Calculated properties

hexagonal CSi3 (P-6m2, no. 187), +1.5% biaxial strain in the (0001) plane
functional: SCAN+rVV10
density of states within about 0.2 eV of the Fermi energy: 0.114 states/eV per atom
total energy per atom referenced to zero strain: 5.483 meV per atom
mean in-plane stress (negative in compression): 4.043 GPa

face-centered tetragonal In, +3% biaxial strain in the (100) plane
functional: GGA-PBEsol
density of states within about 0.2 eV of the Fermi energy: 0.437 states/eV per atom
average Fermi velocity: 15.27 10⁵ m/s
Drude ħω_p (rms average over x, y and z): 10.33 eV
product of resistivity and electron mean free path, averaged over directions: 7.233 10⁻¹⁶ Ω m²
mean in-plane stress (negative in compression): 2.077 GPa
observed: unstrained In (I4/mmm): plasma energy 10.9 eV (unrestricted Drude plus two-Lorentz fit)

HfPtSe2Te2 (Pm)
functional: rVV10
density of states within about 0.2 eV of the Fermi energy: 0.217 states/eV per atom
arithmetic mean of the Voigt and Reuss shear moduli: 14.98 GPa
Hill Young's modulus E_H: 38.97 GPa
isotropic Poisson ratio (VRH): 0.301

CaPtP (P63/mmc)
functional: r²SCAN
density of states within about 0.2 eV of the Fermi energy: 0.455 states/eV per atom
Drude ħω_p (rms average over x, y and z): 5.477 eV
ab-plane unscreened plasma frequency: 6.590 eV
Drude plasma frequency for light polarized along c: 1.770 eV
product of resistivity and electron mean free path, averaged over directions: 13.55 10⁻¹⁶ Ω m²
(ρλ)_ab: 9.567 10⁻¹⁶ Ω m²

tetragonal HfNi2Si2 (I4/mmm, no. 139)
functional: DFT-LDA
density of states within about 0.2 eV of the Fermi energy: 0.519 states/eV per atom

hexagonal Nb2W3C2N3 (P-6m2, no. 187)
functional: SCAN
density of states within about 0.2 eV of the Fermi energy: 0.233 states/eV per atom

HfTi2Ag3 (P4/mmm)
functional: GGA-PBEsol
density of states within about 0.2 eV of the Fermi energy: 1.161 states/eV per atom

cubic MgHfRuCu (F-43m, no. 216)
functional: r²SCAN
density of states within about 0.2 eV of the Fermi energy: 0.601 states/eV per atom
average Fermi velocity: 4.850 10⁵ m/s
Drude ħω_p (rms average over x, y and z): 5.343 eV
product of resistivity and electron mean free path, averaged over directions: 9.694 10⁻¹⁶ Ω m²

cubic Sc6Ga2N (Fm-3m, no. 225)
functional: SCAN
density of states within about 0.2 eV of the Fermi energy: 0.898 states/eV per atom

monoclinic Cu2CdSnSeTe3 (Cm, no. 8), -1.5% uniaxial strain along [010]
functional: DFT-LDA
density of states within about 0.2 eV of the Fermi energy: 0.061 states/eV per atom
total energy per atom referenced to zero strain: 1.276 meV per atom
uniaxial stress (+ tensile, − compressive): -0.967 GPa

Ni2AuGa (P4/mmm), -2.4% biaxial strain in the (001) plane
functional: r²SCAN
density of states within about 0.2 eV of the Fermi energy: 0.417 states/eV per atom
average Fermi velocity: 2.084 10⁵ m/s
total energy per atom referenced to zero strain: 9.537 meV per atom
mean in-plane stress (negative in compression): -5.290 GPa

orthorhombic La2NiGa3 (Pmm2, no. 25)
functional: r²SCAN
density of states within about 0.2 eV of the Fermi energy: 0.878 states/eV per atom
Drude ħω_p (rms average over x, y and z): 3.227 eV
product of resistivity and electron mean free path, averaged over directions: 15.52 10⁻¹⁶ Ω m²

hexagonal TiCu2 (P6/mmm, no. 191), on the lattice of TiAg2
functional: r²SCAN
density of states within about 0.2 eV of the Fermi energy: 0.919 states/eV per atom
average Fermi velocity: 3.497 10⁵ m/s

orthorhombic TaNb2Cr2Mo (Cmmm, no. 65), +2.4% biaxial strain in the (010) plane, other dimensions held
functional: AM05
density of states within about 0.2 eV of the Fermi energy: 0.863 states/eV per atom

tetragonal Pd5InP (P4/mmm, no. 123), on the lattice of Ni5InP
functional: HSE
density of states within about 0.2 eV of the Fermi energy: 0.098 states/eV per atom

V2WNb2 (R-3m)
functional: SCAN
density of states within about 0.2 eV of the Fermi energy: 1.259 states/eV per atom

orthorhombic RhPtZnSn (Pmmm, no. 47)
functional: MS0
density of states within about 0.2 eV of the Fermi energy: 0.240 states/eV per atom

Zr2NbC2N (P-3m1)
functional: r²SCAN
density of states within about 0.2 eV of the Fermi energy: 0.233 states/eV per atom
Drude ħω_p (rms average over x, y and z): 4.872 eV
ab-plane unscreened plasma frequency: 5.462 eV
Drude plasma frequency for light polarized along c: 3.395 eV
product of resistivity and electron mean free path, averaged over directions: 15.27 10⁻¹⁶ Ω m²
(ρλ)_ab: 12.54 10⁻¹⁶ Ω m²

rhombohedral AgBiTe2 (R-3m, no. 166)
functional: LDA (VWN)
density of states within about 0.2 eV of the Fermi energy: 0.196 states/eV per atom
average Fermi velocity: 5.897 10⁵ m/s

hexagonal YCo3B2 (P6/mmm, no. 191), at 10 GPa
functional: r²SCAN
density of states within about 0.2 eV of the Fermi energy: 0.493 states/eV per atom

tetragonal LaScGa2 (P4/mmm, no. 123), -0.5% uniaxial strain along [001]
functional: optB88-vdW
density of states within about 0.2 eV of the Fermi energy: 0.628 states/eV per atom
average Fermi velocity: 3.659 10⁵ m/s
total energy per atom referenced to zero strain: 0.184 meV per atom
uniaxial stress (+ tensile, − compressive): -0.430 GPa

1T-PdSe2, +2% uniaxial strain along [0001], other dimensions held
functional: OFR2
density of states within about 0.2 eV of the Fermi energy: 0.402 states/eV per atom
average Fermi velocity: 5.044 10⁵ m/s
total energy per atom referenced to zero strain: 1.068 meV per atom
uniaxial stress (+ tensile, − compressive): 1.078 GPa

trigonal ordered NaGaS1.5Se0.5 (P3m1, no. 156), at 3 GPa
functional: DFT-LDA
density of states within about 0.2 eV of the Fermi energy: 0.451 states/eV per atom

hexagonal YAlSi (P-62m, no. 189)
functional: r²SCAN+SOC
density of states within about 0.2 eV of the Fermi energy: 0.302 states/eV per atom